First-principles data

Task: estimate the PBEsol result for a (100) slab of RhCuAl₄ [I422] (6.0 Å slab).
Answer: work function 4.37 eV

Q: What does LDA give for Si substituting for As in thortveitite-type Mg2As2O7 [C2/m] (1 in 6)?
A: The net spin moment of the cell is 1 μB and the largest spin moment on one atom is 0.330 μB.

Task: estimate the r2SCAN result for the (10-11) surface of C [R-3] (13.4 Å film, hydrogen-capped).
Answer: electron affinity 0.63 eV

Task: estimate the PBE result for fluorite CdF₂ [Fm3̄m].
Answer: volume 13.8 Å³ per atom
When it is measured, the volume is 13.03 Å³/atom (diffraction).

Task: estimate the PBE+D3 result for the (11-20) surface of HgIn [R-3m] (9.3 Å film).
Answer: work function 3.87 eV

Task: estimate the PBEsol result for YSc5N6 [P-3m1].
Answer: density of states within about 0.4 eV of the Fermi level 0.041 states/eV per atom

Q: What does PBEsol give for ScSi₂NbTe₈ [Cm]?
A: The volume is 27.1 Å³ per atom.

Q: What does SevenNet-l3i5 (machine-learned potential) give for Ba3Sr3GaBiO2 [P-4m2]?
A: The shear modulus (Hill average) is 13.72 GPa, the Young's modulus (Hill average) is 35.55 GPa, the highest zone-centre vibration of the computed cell is 235.1 cm⁻¹, the Poisson's ratio (Hill average) is 0.296, the longitudinal speed of sound in a polycrystal is 3.011 km/s and the transverse speed of sound in a polycrystal is 1.622 km/s.

Q: What does PBE give for ordered Si₁.₅Ge₀.₅C [Imm2]?
A: The density of states within about 0.4 eV of the Fermi level is 0.131 states/eV per atom.

Q: What does LDA give for a C-on-N substitution (next to 1 Ga and 3 In) in ordered In₀.₅Ga₀.₅N [P3m1] (ε_biaxial = +0.75%, strain plane (0001) in the ordered-cell basis, doping level 1/18)?
A: The substitution energy is 3.90 eV.

Task: estimate the PBE+D3 result for tetragonal BaPbO₃ (remark: doubtful: the gap is so narrow that the bands may be crossed or inverted).
Answer: calculated smallest direct gap 0.204 eV

Q: What does PET-OMat-S+D3(BJ) (machine-learned potential) give for ordered HfNCl₀.₅Br₀.₅ [R3m]?
A: The formation energy is -2.02 eV per atom.

Q: What does LDA give for a slab model of the (110) surface of TiSi (t ≈ 7 Å, outermost Si atoms replaced with Ge)?
A: The work function is 4.79 eV.

Task: estimate the vdW-DF-cx result for a (0001) slab of β-Si₃N₄ (7.3 Å slab) (remark: doubtful: it includes the strain energy of another functional's geometry).
Answer: surface energy 3.16 J/m²
Experimentally, Si3N4 (phase not stated) has a mean surface energy of 1.8 J/m² (clean powder).

Q: What does PBEsol give for ordered MgSn₀.₅Ge₀.₅O₃ [R3]?
A: The hole mass (harmonic mean over directions) is 2.021 m_e, the shear modulus (Hill average) is 100.1 GPa, the Young's modulus (Hill average) is 253.5 GPa, the elastic constant C11 is 324.6 GPa, the elastic constant C12 is 124.3 GPa and the elastic constant C13 is 108.1 GPa.

Task: estimate the PBEsol result for a (110) slab of CaV₂O₆ [C2/m] (13.7 Å slab).
Answer: calculated band gap 2.56 eV